Task: estimate the PBEsol result for Ba3NiRu2Ir3Sb4As2 (space group C2).
Answer: V/N 22.8 Å³/atom

Q: What does PET-OMat-S (machine-learned potential) give for Hf2Ni2AlSb (space group I-42d)?
A: The V/N is 18.1 Å³/atom.

Task: estimate the MACE-MPA-0 (machine-learned potential) result for Ti₃Fe₄Ga (space group #123).
Answer: V/N 12.7 Å³/atom

Task: estimate the PBEsol+D3 result for MgSbSe3 (space group R-3).
Answer: V/N 25.6 Å³/atom

Q: What does SevenNet-0+D3(BJ) (machine-learned potential) give for double perovskite MgNd₂TiO₆?
A: The V/N is 11.9 Å³/atom.

Task: estimate the r2SCAN result for L12 Fe₃Ga.
Answer: V/N 12.1 Å³/atom
Experiment gives it a volume of 12.45 Å³/atom (diffraction).

Q: What does PET-OMat-S (machine-learned potential) give for nickel arsenic sulfide (NiAsS) (space group #29)?
A: The V/N is 15.4 Å³/atom.
Experimentally, NiAsS (P213) has a volume of 15.34 Å³/atom (diffraction).

Task: estimate the r2SCAN result for MgLaPdAg (space group R3m).
Answer: V/N 22.9 Å³/atom

Task: estimate the r2SCAN result for Ti₂PtGe₂ (space group #127).
Answer: V/N 15.7 Å³/atom

Task: estimate the SevenNet-l3i5 (machine-learned potential) result for Mo3PdSe8 (space group R-3).
Answer: V/N 20.2 Å³/atom

Task: estimate the HSE06 result for Sr₂Ca₄SeTe₅ (space group #12).
Answer: V/N 33.0 Å³/atom

Q: What does PET-MAD-S 1.6 (machine-learned potential) give for SrPdGe₃ (space group #42)?
A: The V/N is 20.7 Å³/atom.

Task: estimate the r2SCAN result for RuSbAs (space group #14).
Answer: V/N 19.1 Å³/atom

Q: What does r2SCAN+rVV10 give for V₅FeC₂ (space group #31)?
A: The V/N is 10.4 Å³/atom.

Task: estimate the HSE06 result for Ti₂Co₃Ir₃ (space group #166).
Answer: V/N 12.8 Å³/atom

Q: What does r2SCAN give for TiTaPt₂Al₄ (space group #25)?
A: The V/N is 15.7 Å³/atom.

Task: estimate the r2SCAN result for TeSeO₄ (space group #46).
Answer: V/N 15.6 Å³/atom
Measurements on TeSeO4 (P1) find a volume of 15.14 Å³/atom (diffraction).

Q: What does PBEsol give for In₂AsPS₄Se₄ (space group #5)?
A: The V/N is 26.1 Å³/atom.

Q: What does PBEsol give for Sc₄AgZn₂Al (space group #166)?
A: The V/N is 18.6 Å³/atom.

Q: What does HSE06 give for Ba₄Sn₃GeO₁₂ (space group #1)?
A: The V/N is 18.4 Å³/atom.

Task: estimate the PBEsol result for HfZr₂Ti₂N₅ (space group #107).
Answer: V/N 10.9 Å³/atom

Q: What does PET-OMAD-S (machine-learned potential) give for CaAuInGa (space group #12)?
A: The V/N is 21.1 Å³/atom.

Task: estimate the PBEsol result for Sc4Ir2Zn (space group C2/m).
Answer: V/N 18.5 Å³/atom

Q: What does HSE06 give for Ca₃SnSe₄ (space group #221)?
A: The V/N is 26.6 Å³/atom.